Sr6TaS8 [Fm-3m] by r2SCAN → formation energy -2.13 eV per atom
CoInRhTi [I-4m2, No. 119] by vdW-DF-cx → computed band gap 0.00 eV
C₁₆H₁₁IO [P1, No. 1], at a pressure of 1 GPa by EV93 (remark: doubtful) → hole mass (harmonic mean over directions) 2.651 m_e
Al₂CrMnRh₄ [P4/mmm, No. 123] by SevenNet-l3i5 (machine-learned potential) → elastic constant C44 115.5 GPa, Poisson's ratio (Hill average) 0.379, longitudinal speed of sound in a polycrystal 5.532 km/s, transverse speed of sound in a polycrystal 2.443 km/s, elastic Debye temperature 342.2 K
BiLaNa₂S₄ [P-1, No. 2], uniaxial strain ∥ [001]: -3%, transverse dimensions constant by r2SCAN → mean electron effective mass 0.89 electron masses
CdCo₃O₁₂V₄ [Im-3, No. 204] by BEEF-vdW (remark: doubtful) → density of states within about 0.4 eV of the Fermi level 0.817 states/eV per atom, spin polarisation near the Fermi level -21.06 %
Co₄Ge₃Ti [I4/mmm, No. 139] by HSEsol → computed band gap 0.00 eV
InSb [Pmna], +3% uniaxial strain along [001] by PBEsol → computed band gap 0.00 eV [experiment: unstrained InSb (F-43m): band gap = 0.16 eV]